Computed values

crystal	symmetry	case	theory	remark	result	experiment
lead zirconate titanate 50/50	I4/m	+0.8% biaxial strain in the (001) plane	PET-OMat-S (machine-learned potential)	-	strain-induced change in total energy 1.368 meV per atom; average in-plane stress (tensile positive) 2.020 GPa	-
Cd2BeS2Se	Imm2	-	TASK	-	directional harmonic mean hole mass ⟨1/m_h*⟩⁻¹ 0.439 m_0	-
Br2 Pb1 Sb1 Sc1	P-6m2	-	LAK	doubtful: it includes the strain energy of another functional's geometry	ΔH_f -0.61 eV atom⁻¹	-
Ga2 Ge2 Te5	R3m	-	rev-vdW-DF2	doubtful	density of states within about 0.2 eV of the Fermi energy 0.297 states/eV per atom	-
Ag1 Nb1	Cmmm	-	DFT-PBEsol	-	mean atomic volume 16.9 A^3/atom	-
wolfram	-	-	DFT-PBE	-	density of states within about 0.2 eV of the Fermi energy 0.451 states/eV per atom; mean magnitude of the group velocity on the Fermi surface 7.954 10⁵ m/s; VRH shear modulus G 147.3 GPa; E_Hill 380.5 GPa; elastic stiffness coefficient c11 511.5 GPa; elastic stiffness coefficient c12 200.7 GPa	shear modulus = 151.4 GPa (single crystal), Young's modulus = 407 GPa (bcc, 293 K), C11 = 501 GPa (bcc), C12 = 204.6 GPa (single crystal, 298 K, ultrasonic pulse superposition)
MoFeB2	Pmc21	-2% biaxial strain in the (100) plane	DFT-PBEsol	-	calculated E_gap 0.00 eV	-
AlSiGeNbO8	I-4m2	-	optB88-vdW	-	directional harmonic mean hole mass ⟨1/m_h*⟩⁻¹ 2.442 m_0	-
Al1 K1 O4 Si1	P31c	-3% biaxial strain in the (0001) plane	DFT-PBEsol	-	low-frequency dielectric constant 5.7	-
C2 Ge2 Si3 Ta1	Cm	-	DFT-PBE	-	Ta-site bond distance averaged over the first neighbor shell 2.244 Å	-
CoNiCuAl	F-43m	-	DFT-PBEsol	not the ground state	density of states within about 0.2 eV of the Fermi energy 1.217 states/eV per atom; mean magnitude of the group velocity on the Fermi surface 2.250 10⁵ m/s; spin polarisation in the vicinity of the Fermi level -58.27 %; highest spin moment of any atom 0.804 Bohr magnetons	-
zinc(II) oxide	P42/mnm	-	DFT-PBEsol	-	elastic stiffness coefficient c33 232.2 GPa; elastic stiffness coefficient c44 31.16 GPa	-